Q: What does DFT-PBE give for Au in Fm-3m?
A: The volume is 18 Å³ per atom.
In the lab, it shows a volume of 16.88 Å³/atom (293 K, diffraction).

Task: estimate the PBE+D3(BJ) result for TaNb2Se6 in C2/m (+1.5% biaxial strain in the (001) plane).
Answer: volume 21 Å³ per atom